DFT results

## CuGa5O8 (F-43m, No. 216)
r2SCAN+rVV10 results
volume: 10.2 Å³/atom

## RbPdCd3 (Imma, No. 74)
DFT (r2SCAN) results
volume: 28.9 Å³/atom

## olivine-type Mg2SiS4 (Pnma)
hybrid DFT (HSE06) results
volume: 20.0 Å³/atom

## spinel manganese chromite
r2SCAN+U results
volume: 10.8 Å³/atom
lab value: volume = 10.72 Å³/atom (diffraction)

## Fe2Co3Al (P-3m1, No. 164)
DFT (r2SCAN) results
volume: 11.4 Å³/atom

## HoCu4Cd (F-43m, No. 216)
DFT (r2SCAN) results
volume: 15.0 Å³/atom
lab value: volume = 15.75 Å³/atom (diffraction)

## moganite (silica)
DFT (r2SCAN) results
volume: 12.6 Å³/atom
lab value: volume = 12.67 Å³/atom (298 K, diffraction)

## La3BiO6 (R-3, No. 148), no spin
r2SCANh results
volume: 18.0 Å³/atom

## Ba2VO4 (P21/c)
r2SCAN+U results
volume: 17.3 Å³/atom

## ZrTaN3 (Pnma)
DFT (r2SCAN) results
volume: 10.7 Å³/atom

## Sr2SmSbO6 (P21/c, No. 14)
DFT (r2SCAN) results
volume: 14.5 Å³/atom

## Sc3PbC (Pm-3m, No. 221)
r2SCAN+rVV10 results
volume: 18.6 Å³/atom